First-principles data

Calculations on marcasite rhodium pernitride with r²SCAN yield a density of 7.87 g/cm³, an energy above competing phases of 258 meV/atom, a cohesive energy of 4.76 eV/atom and a states at Fermi level of 0.51 per eV per atom.
Calculations on ordered Cs0.5K0.5LaO2 (space group Pm, No. 6) with PBEsol yield a static dielectric constant of 20.1.
With r²SCAN, we obtain for ScPt2Sn (space group Fm-3m) a width of the hyperbolic range of photon energy of 0.00 eV, a chroma C* of 24, a lightness L* of 73, a redness a* of 16, a yellowness b* of 18 and a least plasma energy over polarisations of 5.91 eV.
With HSE06, we obtain for RbIBrCl (space group Cm, No. 8) a calculated least direct gap of 2.96 eV and a calculated band gap with spin-orbit coupling of 2.78 eV.
With PBE, we obtain for Zr2TcAg (space group P4/mmm, No. 123) a density of 8.39 g/cm³, an energy above competing phases of -17 meV/atom, a cohesive energy of 5.72 eV/atom and a states at Fermi level of 1.02 per eV per atom.
Calculations on Nb2Se9 (space group P-1) with r2SCAN+rVV10 yield a volume of 26.0 Å³/atom.
Calculations on Li2PdGa (space group F-43m, No. 216) with PBEsol yield a formation energy of -0.54 eV/atom.
Calculations on Pb4As3 (space group R-3m, No. 166) with isotropic Eliashberg theory in PBEsol yield a superconducting temperature by isotropic Eliashberg theory of 0.3 K.
Calculations on KTlO (space group C2/m) with r2SCAN+rVV10 yield a change of the mean refractive index with pressure of 20.95 10⁻³ per GPa, a largest stress-optic coefficient of 31.1 per TPa, a largest acousto-optic figure of merit for longitudinal sound of 42.05 10⁻¹⁵ s³/kg and a largest Brillouin figure n⁷p²/ρv of 551.4 10⁻⁹ m² s/kg.
Calculations on PdO2 (palladium dioxide) (space group Pnnm, No. 58) (temperature: 600, doping: 21) with r²SCAN yield a two-signed Seebeck coefficient at 600 K of 43 μV/K.
With rev-vdW-DF2, we obtain for LiOH·H2O (space group Pma2, No. 28) a calculated band gap of 5.16 eV.
Calculations on tellurantimony (antimony telluride) (temperature: 600, doping: 20) with r²SCAN yield a conductivity mass with 10²⁰ electrons per cm³ at 600 K of 0.21 mₑ, a complexity factor with 10²⁰ electrons per cm³ at 600 K of 5.6, a peak power factor with electrons at 600 K for 10 fs along the best axis of 77.3 μW/(cm K²), a conductivity mass with 10²⁰ holes per cm³ at 600 K of 0.14 mₑ, a complexity factor with 10²⁰ holes per cm³ at 600 K of 12.1 and a peak power factor with holes at 600 K for 10 fs along the best axis of 59.0 μW/(cm K²).
Calculations on MgCdAs (space group F-43m) (wavelength: 800, thickness: 10) with PBEsol yield a least plasma energy over polarisations of 5.85 eV, a reflectance at 800 nm of 33 %, a plasmonic quality −ε1/ε2 at 800 nm of 0.00, a lightness L* of 67, a redness a* of 15 and a yellowness b* of -14.
With r2SCAN+rVV10, we obtain for YAgTe2 (space group P-3m1, No. 164) a net magnetic moment of 0.00 μB/atom.
Calculations on Li2HPO4 (dilithium hydrogen phosphate) (space group Pnma, No. 62) with r²SCAN yield a net magnetic moment of 0.00 μB/atom.
Calculations on Rb2MnGeCl6 (space group Amm2, No. 38) with r2SCAN+rVV10 yield a formation energy of -1.75 eV/atom.
With r²SCAN, we obtain for TlBiMo2O8 (space group Pccm, No. 49) a volume of 15.7 Å³/atom.
With r²SCAN, we obtain for Y2In4O9 (space group P-3c1, No. 165) a volume of 13.3 Å³/atom.
As measured, PbF2 (Fm-3m) has a band gap of 5.84 eV (298 K, reflectance). Calculations on PbF2 (space group Fm-3m) with r²SCAN yield a calculated least direct gap of 5.07 eV.
As measured, KSnAs (P63mc) has a volume of 31.21 Å³/atom (diffraction). With HSE06+D3, we obtain for KSnAs (space group R3m) a volume of 29.7 Å³/atom.
Calculations on MgPt (space group P4/mmm, No. 123) with phonons alone in PBEsol, at 300 K yield a mean free path of electrons at 300 K of 48.2 nm.
With r2SCAN+rVV10, we obtain for NaAg2Pr3Br12 (space group P3, No. 143) (remark: 4f moments left out) a net magnetic moment of 0.00 μB/atom.
Calculations on Ca3Pd7B2 (space group R-3m, No. 166) with r²SCAN yield a volume of 16.6 Å³/atom.
Calculations on PtSe2 (platinum diselenide) (space group P-3m1, No. 164) with r²SCAN yield a formation energy of -0.46 eV/atom.